Computed values

Experiment gives AgTaO3 (R3c) a volume of 12.10 Å³/atom (diffraction). PET-OMat-S (machine-learned potential) predicts that AgTaO3 (space group Pm-3m) has a V/N of 13 Å3/atom.
GGA-PBEsol predicts that triclinic Pb3HgTe4 (space group P1, no. 1) has a V/N of 33 Å3/atom.
Measurements on unstrained Nb2CS2 (R-3m) find a volume of 15.76 Å³/atom (diffraction). rev-vdW-DF2 predicts that 3R-Nb2CS2 (+1.6% uniaxial strain along [11-20]) has a V/N of 16 Å3/atom.
OFR2 predicts that tetragonal CoTeO (space group P4/nmm, no. 129) has a V/N of 17 Å3/atom.